GGA-PBEsol predicts that BiNbO4 in Cmc21 has a volume of 13.7 Å³ per atom. Experimentally, BiNbO4 (P-1) has a volume of 13.55 Å³/atom (diffraction).
PET-OMat-S (machine-learned potential) gives La2InGaO6 in R-3 a volume of 13.3 Å³ per atom.
r²SCAN gives LiBiS2 in R-3m (-0.75% biaxial strain parallel to (0001)) a volume of 21.2 Å³ per atom.
Stillinger-Weber (force field) predicts that CdHg3S4 in R3m (at 0.5 GPa) has a volume of 24.9 Å³ per atom.